First-principles data

According to DFT (PBEsol), EuMg2Au (Cmcm) has a volume of 23.8 Å³ per atom. At the PET-OMAD-S (machine-learned potential) level, orthorhombic TaNb2W3 (Amm2, no. 38) shows an energy of formation of -0.05 eV per atom. According to r²SCAN+rVV10, orthorhombic TiPSe (Immm, no. 71) has an energy of formation of -1.09 eV per atom. According to r²SCAN+D3(BJ)-ATM, orthorhombic Ca2ThTe3S (Amm2, no. 38) has a static permittivity of 11.9. According to HSE06 hybrid DFT, BaMgCd (P-6m2) (on the lattice of BaMgAg) (remark: without LO-TO splitting) has a top optical phonon of 210 cm⁻¹. According to r²SCAN+D3(BJ), orthorhombic silicon(IV) sulfide has a volume of 24.1 Å³ per atom. Measurements on it find a volume of 24.65 Å³/atom (diffraction). At the HSE06 hybrid DFT level, MgCd5S2Te4 (P3m1) (at 3 GPa) shows a lattice constant a of 4.377 Å, a lattice constant c of 21.47 Å, a density of 5.412 g/cm³, a mean distance to the nearest neighbour of 2.621 Å, a shortest distance from Cd to its first shell of neighbours of 2.503 Å and a longest distance from Cd to its first shell of neighbours of 2.791 Å. According to HSE06 hybrid DFT, AlN (F-43m) (-1.5% uniaxial strain along [111]) has a theoretical smallest direct gap of 5.566 eV. Experimentally, AlN (F-43m) has a smallest direct gap of 5.93 eV (film, spectroscopic ellipsometry). At the LDA (VWN) level, LiBeP (P4/nmm) (+1.5% uniaxial strain along [001], other dimensions held) shows a mean electron mass of 0.32 electron masses. At the r2SCAN meta-GGA level, monoclinic Y4AsSbBi2 (P2/m, no. 10) shows a density of 6.860 g/cm³, a mean distance to the nearest neighbour of 3.038 Å, a lattice constant a of 7.553 Å, a lattice constant b of 4.349 Å, a lattice constant c of 7.577 Å and a β of the conventional cell of 109.3 °. At the DFT (PBEsol) level, monoclinic Lu3HfPd4 (Cm, no. 8) shows a density of states within about 0.2 eV of the Fermi level of 0.561 states/eV per atom. According to DFT-LDA, monoclinic In4GaN5 (C2/m, no. 12) (remark: doubtful: it includes the strain energy of another functional's geometry) has an energy of formation of -0.22 eV per atom. According to DFT (PBEsol), monoclinic K4Pb2S2TeSe (Pm, no. 6) has a mean electron mass of 0.39 electron masses. At the DFT-LDA level, Sc4PSb3 (Cmmm) shows a volume of 22.1 Å³ per atom. At the r2SCAN meta-GGA level, tetragonal HfAg5 (P4/mmm, no. 123) shows a density of 11.05 g/cm³, a mean distance to the nearest neighbour of 2.902 Å and a mean distance from Hf to its 12 nearest neighbours of 2.988 Å. According to rev-vdW-DF2, trigonal SnWS3Se (P3m1, no. 156) (remark: without LO-TO splitting) has a top optical phonon of 342 cm⁻¹.